DFT results

| Formula | Space group | Case | lab value | Method | Remark | Result |
|---|---|---|---|---|---|---|
| cubic Mo1 O3 | Pm-3m | - | Mo1 O3 (Pnma): volume = 12.69 Å³/atom (diffraction) | GGA-PBE | - | volume per atom 13.9 Å³ per atom |
| tetragonal ordered Zr0.5Ti0.5N | P4/mmm | superlattice, 1/1 stacking | - | LAK | - | volume per atom 11.2 Å³ per atom |
| Bi2Se2Te | - | sheet | - | HSE06@PBE | - | electron affinity (EA) 4.49 eV |
| PbI2 | - | sheet, two layers, parallel, I over a deeper I | - | PBE+D3(BJ) | - | bilayer binding energy 0.193 J m⁻² |
| α-ThSi2-type LaSi2 | - | - | formation enthalpy = -44.4 kcal/mol (298 K) | PBE+D3 | doubtful: it includes the strain energy of another functional's geometry | E_form -0.69 eV atom⁻¹ |
| monoclinic Al1 As2 Ga1 In2 Sb2 | Pm | superlattice, 1/1 stacking | - | GGA-PBE | - | crystal density 5.011 g/cc; average nearest-neighbour interatomic distance 2.605 Å; cell parameter a 7.206 Å; unit-cell parameter b 4.376 Å; c-axis length 7.563 Å; conventional-cell β 90.08 ° |
| Bi1 Ge1 Sb1 Se4 | - | sheet, untwisted bilayer, Se over a subsurface Se site of the other layer | - | DFT-LDA | - | density of states N(E) averaged over approximately E_F ± 0.2 eV 0.115 states/eV per atom |
| zinc-blende AlP | F-43m | - | - | MACE-MPA-0 (machine-learned potential) | - | volume per atom 20.7 Å³ per atom |
| tetragonal Al1 As1 Ga1 P1 | P-4m2 | superlattice, 4/4 stacking | - | MACE-MPA-0 (machine-learned potential) | - | volume per atom 22.1 Å³ per atom |
| hexagonal B1 Si2 Ta3 Ti3 | P-62m | superlattice, 1/1 stacking | - | GGA-PBE | - | crystal density 9.118 g/cc; average nearest-neighbour interatomic distance 2.543 Å; cell parameter a 6.854 Å; c-axis length 3.372 Å; mean Ti–neighbor distance (2 nearest neighbors) 2.695 Å; mean Ta–neighbor distance (2 nearest neighbors) 2.379 Å |
| trigonal C2 Nb1 Ta2 V1 | P3m1 | superlattice, 2/2 stacking | - | SevenNet-0 (machine-learned potential) | - | volume per atom 13.5 Å³ per atom |
| orthorhombic Co1 Mn1 Ni3 Pt3 | Pmm2 | superlattice, 1/1 stacking | - | PET-OMat-S (machine-learned potential) | - | E_form -0.17 eV atom⁻¹ |
| Se2 Sn1 | - | sheet, 2L, θ = 180°, Se atop Se | - | PBE+D3(BJ) | - | electron affinity (EA) 5.30 eV |
| Pt2NiPdSi2 | P-4m2 | 1 + 1 superlattice | - | WC | - | E_form -0.61 eV atom⁻¹ |
| hexagonal Ag3 Au3 In2 | P-6m2 | - | - | r²SCAN | - | E_form -0.12 eV atom⁻¹ |
| monoclinic S4 Sn1 Zr1 | P2/m | - | - | PBE+D3(BJ) | - | cell parameter a 5.741 Å; unit-cell parameter b 3.640 Å; c-axis length 6.403 Å; crystal density 4.199 g/cc; average nearest-neighbour interatomic distance 2.557 Å; conventional-cell β 91.96 ° |
| Ga1 Se1 | - | sheet, 2L, θ = 180°, Se atop Se | - | r²SCAN+D4 | - | valence band maximum below the vacuum level 5.87 eV |
| MoWO6 | P4mm | 1 + 1 superlattice | - | r²SCAN | doubtful | m_e* 0.26 m₀ |
| hexagonal Ga2 In1 O6 Sc1 | P-6m2 | superlattice, 2/2 stacking | - | WC | - | m_e* 0.34 m₀ |
| GaTe | - | sheet, two layers, turned 180°, Te over Ga | - | PBE0@PBE | - | electron affinity (EA) 3.54 eV |
| O2 Pt1 | - | sheet, untwisted bilayer, O over a subsurface O site of the other layer | - | DFT-LDA | - | bilayer binding energy 0.229 J m⁻² |
| trigonal Ga1 In3 S2 Te2 | P3m1 | - | - | r²SCAN+D3(BJ) | - | volume per atom 29.7 Å³ per atom |
| orthorhombic S1 Ti1 | Cmcm | - | S1 Ti1 (R-3m): volume = 14.86 Å³/atom (diffraction) | DFT-LDA | - | volume per atom 13.9 Å³ per atom |
| LaGe2 | P6/mmm | - | - | r²SCAN | - | density of states N(E) averaged over approximately E_F ± 0.4 eV 0.582 states/eV per atom |